Crystal; Space group; System; experimental value; Theory; Volume [Å³/atom]
Sb2O5; Fdd2; +1% biaxial strain in the (001) plane; unstrained Sb2O5 (C2/c): volume = 11.37 Å³/atom (diffraction); PET-OMAD-S (machine-learned potential); 14.5
Pt2Si; P-62m; -; Pt2Si (I4/mmm): volume = 15.49 Å³/atom (diffraction); PET-OMat-S (machine-learned potential); 14.9
Cd2Zn3Se3Te2; R3m; +1% biaxial strain in the (11-20) plane; -; DFT (PBEsol); 27.1
monoclinic Y2InSc3O6 (yttrium indium scandium oxide); C2/m; -; -; DFT (PBEsol); 16.0
LaSc2In3; P4/mmm; -; -; r2SCAN meta-GGA; 25.0
monoclinic AgInSe2O8; C2/m; -; -; r2SCAN meta-GGA; 14.6
WTiAl10; P312; -; -; HSE06 hybrid DFT; 15.6
monoclinic intermetallic NbAg2Au2; Cm; -; -; r2SCAN meta-GGA; 17.3
monoclinic BeCdSe2 (beryllium cadmium selenide); C2; -; -; DFT-LDA; 21.3
hexagonal intermetallic HfPtGa; P-6m2; -; -; DFT (PBEsol); 16.4
cubic intermetallic TiIrCoAl; F-43m; -; -; MS-PBEl; 13.5
V6CN5; P-3m1; -; -; DFT (PBEsol); 8.5
rhombohedral As2S2Se; R3m; -; -; r²SCAN+D3(BJ); 21.0
Mg2ClI3; Pm; -; -; DFT-LDA; 30.1
cubic Pd7Sb (palladium antimonide); Fm-3m; -; -; DFT-LDA; 14.8
tetragonal Sc2TiMgN (scandium titanium magnesium nitride); P4/mmm; -; -; r2SCAN meta-GGA; 17.0